Calculated properties

We ran r²SCAN on cubic Y7S8 [#225] and found that its shear modulus is 53.6 GPa, its Young's modulus is 133 GPa, its Poisson ratio is 0.24, its density is 4.35 g/cm³, its hydrostatic bulk modulus is 84.9 GPa and its universal anisotropy index is 1.0.
When orthorhombic CuIr3La4 [#25] is calculated with r²SCAN, the shear modulus is 20.2 GPa, the Young's modulus is 56.0 GPa, the Poisson ratio is 0.39, the density is 10.3 g/cm³, the hydrostatic bulk modulus is 81.1 GPa and the universal anisotropy index is 0.87.
When monoclinic Rh2Ag5F12 [#12] is calculated with r²SCAN, the shear modulus is 12.1 GPa, the Young's modulus is 33.9 GPa, the Poisson ratio is 0.40, the density is 5.85 g/cm³, the hydrostatic bulk modulus is 53.7 GPa and the universal anisotropy index is 4.3.
We ran r²SCAN on monoclinic Cs2Mg(SeO4)2·6H2O [#14] and found that its shear modulus is 8.5 GPa, its Young's modulus is 22.8 GPa, its Poisson ratio is 0.34, its density is 2.96 g/cm³, its hydrostatic bulk modulus is 24.2 GPa and its universal anisotropy index is 0.99.
We ran r²SCAN on WAl2 [Cmcm] and found that its shear modulus is 113 GPa, its Young's modulus is 277 GPa, its Poisson ratio is 0.23, its density is 8.77 g/cm³, its hydrostatic bulk modulus is 170 GPa and its universal anisotropy index is 1.1. Experimentally, WAl2 (P6422) has a bulk modulus of 168 GPa (powder X-ray diffraction in a diamond-anvil cell to 31.5 GPa).
We ran r²SCAN on Tm3Ni6Ga2 [Im-3m] and found that its shear modulus is 63.0 GPa, its Young's modulus is 161 GPa, its Poisson ratio is 0.27, its density is 9.91 g/cm³, its hydrostatic bulk modulus is 118 GPa and its universal anisotropy index is 0.34.
We ran r²SCAN on tetragonal Cu2Sr3O4Cl2 [#139] and found that its shear modulus is 46.7 GPa, its Young's modulus is 115 GPa, its Poisson ratio is 0.23, its density is 4.95 g/cm³, its hydrostatic bulk modulus is 59.0 GPa and its universal anisotropy index is 1.3.
We ran r2SCAN+rVV10 on MgMoO4 [C2/c] and found that its shear modulus is 46.1 GPa, its Young's modulus is 111 GPa, its Poisson ratio is 0.21, its density is 4.39 g/cm³, its hydrostatic bulk modulus is 41.0 GPa and its universal anisotropy index is 2.8.